Simulation summary

LaInS2 (No. 166), at a pressure of 1 GPa by PET-OMAD-S (machine-learned potential) → atomic volume 27 Å³ per atom
TaMo8 (No. 139), at a pressure of 3 GPa by PBEsol → atomic volume 15 Å³ per atom
TiSiP (No. 129), ε_[110] = +1.5%, uniaxial by r2SCAN → atomic volume 15 Å³ per atom
C10H12Br2CuN4O2 (P-1), at 1 GPa by r2SCAN+D3(BJ) → atomic volume 10 Å³ per atom; vs expt.: C10H12Br2CuN4O2 (P-1) at ambient pressure: volume 10.84 Å³/atom (123 K, diffraction)
Ti2P2O9 (P21/c), +0.8% uniaxial strain along [010] by r2SCAN → atomic volume 15 Å³ per atom; vs expt.: unstrained Ti2P2O9 (P-1): volume 14.88 Å³/atom (diffraction)
CoNi3Al4 (No. 47), under biaxial strain of +2% in the (100) plane by r2SCAN → atomic volume 12 Å³ per atom
YNiSb (No. 216), under biaxial strain of +0.8% in the (001) plane by PBEsol → atomic volume 21 Å³ per atom; vs expt.: unstrained YNiSb (F-43m): volume 20.96 Å³/atom (diffraction)
fcc V by PET-OMat-S (machine-learned potential) → atomic volume 14 Å³ per atom; vs expt.: V (Im-3m): volume 13.88 Å³/atom (diffraction)
full-Heusler Co2FeAl by PET-OMat-S (machine-learned potential) → atomic volume 12 Å³ per atom
FeSi (No. 216) by LDA (remark: doubtful) → atomic volume 16 Å³ per atom
In3Sc2N5 (C2/m), +2% uniaxial strain along [001] by PBEsol → atomic volume 12 Å³ per atom
Pb3Hg2S4Se (No. 160) by PET-OMat-S (machine-learned potential) → atomic volume 25 Å³ per atom
CoAlGe (No. 74) by PBEsol → atomic volume 14 Å³ per atom
C6H6FNO (No. 4) by r2SCAN+D3(BJ) → atomic volume 10 Å³ per atom
UGe2 (Cmmm) by PBEsol → atomic volume 19 Å³ per atom
TaNb2Si6 (No. 24), I212121 chemical order, 33% hetero-pairs by PBEsol → atomic volume 14 Å³ per atom